Task: estimate the evGW0@r2SCAN result for tetragonal ordered Zn0.5Cd0.5O (space group I-42d, tetragonal) (at 12 GPa).
Answer: calculated direct band gap 1.358 eV

Task: estimate the DD-r2SCANH result for Pb4SSe2Te (space group R3m) (at 2 GPa).
Answer: calculated direct band gap 0.834 eV

Task: estimate the HSE06 hybrid DFT result for orthorhombic Br1 Cl3 Cs2 I2 Pb2 (space group Amm2, orthorhombic).
Answer: calculated direct band gap 2.384 eV

Task: estimate the HSE06 hybrid DFT result for tetragonal Al2 As2 In1 P1 (space group I-4m2, tetragonal).
Answer: calculated direct band gap 2.062 eV

Q: What does N12-SX give for CdZnGa4O8 (space group R3m)?
A: The calculated direct band gap is 2.842 eV.

Task: estimate the r2SCAN meta-GGA result for monoclinic ordered Mg0.75Cd0.25O (space group C2/m, monoclinic).
Answer: calculated direct band gap 3.469 eV

Task: estimate the HSE06 hybrid DFT result for cubic Ba1 K1 Na1 Sn1 (space group F-43m, cubic).
Answer: calculated direct band gap 1.171 eV

Task: estimate the HSE06 hybrid DFT result for rhombohedral ordered In0.5Al0.5N (space group R-3m, rhombohedral) (at 7.5 GPa).
Answer: calculated direct band gap 3.823 eV
Experiment gives In0.5Al0.5N (alloy, wurtzite, P63mc) an optical gap of 2.56 eV (film, sputtered on sapphire, degenerate n-type 10^20-10^21 cm-3, Burstein-Moss shifted).

Task: estimate the GLLB-SC result for Zn4STe3 (space group Amm2).
Answer: calculated direct band gap 1.092 eV

Q: What does TASK give for HfSH2 (space group I4mm)?
A: The calculated direct band gap is 1.724 eV.

Q: What does HSE06 hybrid DFT give for antifluorite dicalcium silicide?
A: The calculated direct band gap is 1.070 eV.
Experiment gives Ca2Si (Pnma) a band gap of 0.9 eV (298 K).

Task: estimate the B3LYP result for orthorhombic boron nitride (BN) (space group Fmm2, orthorhombic).
Answer: calculated direct band gap 6.341 eV
In the lab, BN (hexagonal (layered), P63/mmc) shows a smallest direct gap of 6.42 eV (film, 300 K, photocurrent excitation spectroscopy).

Task: estimate the DFT (PBEsol) result for trigonal Co1 La1 O6 Po1 (space group P312, trigonal) (+4.5% biaxial strain in the (0001) plane, other dimensions held).
Answer: calculated direct band gap 0.616 eV

Q: What does DD-RSH-CAM give for monoclinic Al1 F1 Se1 (space group C2/m, monoclinic)?
A: The calculated direct band gap is 5.617 eV.

Task: estimate the DFT (PBEsol) result for AgAuAl2O4 (space group P-6m2) (+3% uniaxial strain along [0001], other dimensions held).
Answer: calculated direct band gap 1.835 eV

Task: estimate the HSE06 hybrid DFT result for kesterite silver zinc tin sulfide.
Answer: calculated direct band gap 1.689 eV